Formula	Symmetry	System	Theory	Remark	Result	experiment
triclinic InSiS3	P1, #1	-	r2SCAN+rVV10 with independent particles and HSE06's gap, at 589 nm	-	refractive-index anisotropy Δn at 589 nm (when below the direct energy gap) 0.073; real part of the refractive index at 589 nm (provided the direct gap exceeds the photon energy) 2.54	-
hexagonal Rb3Se2S	P-62m, #189	(21-30) surface plane	r2SCAN+rVV10	may be polar	surface energy 0.34 J m⁻²	-
TeSe3O	P1	-	r2SCAN+rVV10	-	volume 25.6 Å3/atom	-
zircon-type HfSiO4	-	-	r2SCANh	-	static dielectric constant ε0 11.3	static permittivity 9.71 (powder, LCR meter at 1 MHz)
perovskite LaZrO2N	-	-	HSE06	-	computed electronic band gap 2.84 eV	band gap 2.8 eV
chalcopyrite ZnSiAs2	-	-	phonons at Γ and the response to a field (r2SCAN+rVV10)	-	low-frequency dielectric constant used as input to AMSET 12.5; effective polar phonon frequency in energy units 36 meV	-
cubic Pd7Cu	Fm-3m, #225	-	r2SCAN	-	volume 14.6 Å3/atom	-
orthorhombic SrCaGe	Pnma, #62	-	r2SCAN	-	density ρ 3.63 g/cm^3; formation energy with respect to competing phases -32 meV/atom; atomisation energy per atom 3.31 eV/atom	-